Calculated properties

crystal & symmetry & system & method & remark & volume [Å3/atom] & measured \\
\hline
rhombohedral PbSnSeTe & R3m, #160 & -3.6% isotropic strain within the (0001) plane & TPSS & - & 30.0 & - \\
monoclinic ordered LiCl0.75Br0.25 & C2/m, #12 & +3% isotropic strain within the (001) plane & GGA-PBEsol & - & 17.8 & - \\
NbOsCo3Cu3 & P-4m2 & - & SevenNet-l3i5 (machine-learned potential) & - & 12.4 & - \\
rhombohedral ordered CdSe0.5Te0.5 & R3m, #160 & +3% isotropic strain within the (0001) plane & vdW-DF2 & - & 37.6 & - \\
double perovskite Ba2ZnWO6 & - & - & PET-MAD-S 1.6+D3(BJ) (machine-learned potential) & - & 13.3 & volume = 13.37 Å³/atom (diffraction) \\
hexagonal SnMoS4 & P-6m2, #187 & - & LDA & - & 18.9 & - \\
orthorhombic InGaAsSb & Pmm2, #25 & -1.6% isotropic strain within the (100) plane & GGA-PBEsol & - & 27.8 & - \\
cubic Li6MgCl8 & Fm-3m, #225 & - & SevenNet-0 (machine-learned potential) & - & 18.3 & - \\
AgMg & R-3m & - & EAM (force field) & doubtful: it relaxed to a cell whose proportions differ from the given one's by over 8% & 19.5 & AgMg (Pm-3m): volume = 18.16 Å³/atom (diffraction) \\
orthorhombic Co2PtPd & Cmmm, #65 & -1% [001] uniaxial strain & PET-OMat-S (machine-learned potential) & - & 13.3 & - \\
monoclinic ordered Sn0.125Si0.875C & Pm, #6 & - & LDA & - & 10.7 & - \\
zinc blende GeC & F-43m, #216 & - & revPBE+D3(BJ) & - & 11.8 & - \\
rhombohedral Bi3Sb2Te5 & R-3m, #166 & - & GGA-PBEsol & - & 31.1 & - \\
orthorhombic ordered Ga0.75Al0.25As & Pmm2, #25 & +1% [100] uniaxial strain & GFN1-xTB (tight binding) & - & 23.5 & - \\
tetragonal LaBiAl2O6 & I-42m, #121 & +0.75% [100] uniaxial strain & GGA-PBEsol & - & 10.8 & - \\
trigonal CdHgZn2S4 & P3m1, #156 & - & Stillinger-Weber (force field) & - & 22.2 & - \\
rock salt ZrN & Fm-3m, #225 & +3% isotropic strain within the (001) plane & GGA-PBE & - & 12.7 & unstrained ZrN (Fm-3m): volume = 11.99 Å³/atom (diffraction) \\
tetragonal Sr2MnO4 & I4/mmm, #139 & +2% [110] uniaxial strain & GGA-PBEsol & - & 12.7 & unstrained Sr2MnO4 (I4/mmm): volume = 12.80 Å³/atom (diffraction) \\
W4SeTe7 & Pm & -1.5% biaxial strain in the (001) plane & PBE+D3(BJ) & - & 23.9 & - \\
cubic MoCo2 & Fd-3m, #227 & - & GGA-PBEsol & - & 11.6 & - \\
MoC & F-43m & - & GGA-PBE & - & 13.0 & - \\
V4CN3 & Pm-3m & -2.4% uniaxial strain along [001] & GGA-PBEsol & - & 8.4 & - \\
LaCrGe3 & P63/mmc & - & GGA-PBE & - & 19.2 & volume = 19.20 Å³/atom (295 K, diffraction) \\
monoclinic ordered GeS0.25Se0.75 & Pm, #6 & -1% isotropic strain within the (001) plane & LDA & - & 20.8 & - \\